Calculations on Cd5S3Se2 [R3m] (at 2 GPa) with PBEsol yield a volume of 25.3 A^3/atom.

With PBE, we obtain for Pb2SnTiO6 [P4/mmm] (at 3 GPa) a volume of 13.2 A^3/atom.

With PW91, we obtain for lithium iodate [P63] a volume of 13.4 A^3/atom. When it is measured, the volume is 13.44 Å³/atom (diffraction).

With rVV10, we obtain for B2NAs [P-4m2] (-0.5% uniaxial strain along [001]) a volume of 9.9 A^3/atom.

Calculations on TaMo2N3 [P-3m1] (at 9 GPa) with PBEsol yield a volume of 9.9 A^3/atom.

Calculations on MoWO6 [P4mm] (-2.4% uniaxial strain parallel to [110]) with PBE yield a volume of 14.4 A^3/atom.

Calculations on kyanite (Al2SiO5) with r2SCAN yield a volume of 9.2 A^3/atom. In the lab, it shows a volume of 9.14 Å³/atom (diffraction).

Calculations on CoPt4Pd3Si8 [Pm] (+3.6% uniaxial strain parallel to [100]) with PET-OMat-S (machine-learned potential) yield a volume of 14.9 A^3/atom.

With PBE, we obtain for Pd6GeSi2 [P-6] a volume of 14.8 A^3/atom.

Calculations on SiGe [P63mc] with GFN1-xTB (tight binding) yield a volume of 23.1 A^3/atom.

Calculations on SiGe5P8 [Pm] with LDA yield a volume of 21.6 A^3/atom.

With r2SCAN, we obtain for KYHf2O6 [Amm2] a volume of 13.6 A^3/atom.